DFT results

vdW-DF-cx gives CdCl2-type NiCl2 [R-3m] a single-crystal elastic constant C44 of 7.36 GPa, a largest local spin magnetic moment μ_spin of 1.424 μ_B and a ν_VRH of 0.263. In the lab, NiCl2 (R-3m) shows an ordered moment of 2.11 μB (for Ni).

PBEsol predicts that Mg3SSe2 [Imm2] has a me* of 0.20 m₀.

CHGNet 0.3.0 (machine-learned potential) gives GeSiO4 [I-4] a volume of 16 A^3/atom.

GW (G0W0 from PBE) gives AlP [P6_3mc] (lattice fixed to that of AlAs) a calculated band gap of 2.8 eV. Experimentally, unstrained AlP (sphalerite, F-43m) has a band gap of 2.5 eV (298 K).

PET-OMat-S (machine-learned potential) predicts that NiAgTlF4 [I4mm] has a volume of 16 A^3/atom.

r2SCAN predicts that cubic GeTe [Fm-3m] has a volume of 27 A^3/atom. Measurements on it find a volume of 26.81 Å³/atom (diffraction).

r2SCAN predicts that TiGe3O8 [C2/m] has a lattice parameter along the a axis of 8.917 Å, a lattice constant b of 5.815 Å, a unit-cell edge length c of 4.459 Å, a mass per unit volume of 5.655 g/cm³, a mean distance to the closest neighbouring atom of 1.892 Å and an interaxial angle β in the conventional cell of 90.24 degrees.

r2SCAN gives NiCo2Ru2Si10 [R3m] a density of states within about 0.4 eV of the Fermi energy of 0.314 states/eV per atom.

r2SCAN predicts that Mo6WC7 [P-6m2] (under biaxial strain of +0.8% in the (11-20) plane) has a strain along the (11-20) plane normal of -0.467 %.

r2SCAN predicts that Mn2VLi6F18 [P321] has a calculated E_CBM − E_VBM over the mesh k-points only (may exceed the true Eg, taken as 0 if below 0.1 eV) of 0.77 eV.

PBE gives ordered InSbSe0.5S0.5Te2 [Imm2] a density of states within about 0.2 eV of the Fermi energy of 0.352 states/eV per atom.

LDA predicts that Ag2In2AsF [P4mm] (at 10 GPa) has a volume of 17 A^3/atom.

MACE-MPA-0 (machine-learned potential) predicts that Ga2NP [P3m1] (under biaxial strain of -1% in the (0001) plane) has a volume of 16 A^3/atom.

PBE+D4 predicts that Hg2Ga2SSe3 [P3m1] has a density of states within about 0.2 eV of the Fermi energy of 0.579 states/eV per atom.

MACE-MPA-0 (machine-learned potential) gives CrMnGe2 [Fm-3m] a lowest Γ-point phonon frequency excluding acoustic modes (imaginary reported as negative) of 64.03 cm^-1.

PBEsol predicts that SnNbPb2O6 [P4/mmm] has a formation enthalpy of -1.7 eV/atom.

PBE+D3(BJ) gives beta-NaFeO2-type ZnGeN2 (strained +1.5% in shear between [001] and [010]) a me* of 0.18 m₀.

r2SCAN gives InPt2 [P6_3/mmc] (at 20 GPa) a volume of 16 A^3/atom.

PET-OMAD-S (machine-learned potential) predicts that Ta3Al5 [Pmmm] (remark: without LO-TO splitting) has an ω_max(Γ) of 357 cm^-1.

PBE gives PtMnGe [P6_3/mmc] a mass per unit volume of 11.73 g/cm³, a mean distance to the closest neighbouring atom of 2.604 Å, a lattice parameter along the a axis of 4.334 Å, a unit-cell edge length c of 5.614 Å and a Ge-site bond length averaged over the 11 nearest neighbours of 2.758 Å.

r2SCAN+D3(BJ)-ATM gives K2S3 [Cmc2_1] (under biaxial strain of -1.5% in the (001) plane) a calculated band gap of 1.6 eV.

PBE gives hcp Fe [P63/mmc] (+1.5% uniaxial strain along [11-20]) (remark: doubtful; without LO-TO splitting) an ω_max(Γ) of 324 cm^-1.

r2SCAN gives AlRuBi2O6 [R-3] a calculated band gap of 0.0 eV.

PBE predicts that an isolated sheet of Sn3PbO4 (uniaxial strain εxx = +2.4%, x ∥ shortest lattice vector) (remark: doubtful) has an ionization potential of 4.6 eV.

r2SCAN+D4 predicts that tetragonal LiH2N (under biaxial strain of -4.5% in the (110) plane) has a ΔE vs. the undeformed cell of 7.118 meV atom⁻¹ and a half-trace of the in-plane stress tensor (compression negative) of -3.481 GPa.

revPBE gives NiFe2 [P-3m1] (+1.5% biaxial strain parallel to (10-10), zero out-of-plane strain) a magnetic moment per atom of 1.9 Bohr magnetons per atom.

PBE gives ordered Ba0.5Sr0.5ZrO3 [Pmm2] a volume of 15 A^3/atom.

PBE gives B2 AuTi [Pm-3m] a formation enthalpy of -0.3 eV/atom.

PET-MAD-S 1.6 (machine-learned potential) gives ZrGeO4 [R-3m] (strained +3.6% in shear between [1-100] and [0001]) a ΔE vs. the undeformed cell of 1.167 meV atom⁻¹ and a shearing stress (τ) of 0.538 GPa.

PW91 gives VTaS5 [Pm] a density of states within about 0.2 eV of the Fermi energy of 0.487 states/eV per atom.

PBE gives G-phase Ni16Hf6Si7 a largest local spin magnetic moment μ_spin of 0.000 μ_B.

HSE06 gives Sn2ScKO6 [P4/mmm] a calculated band gap of 3.2 eV.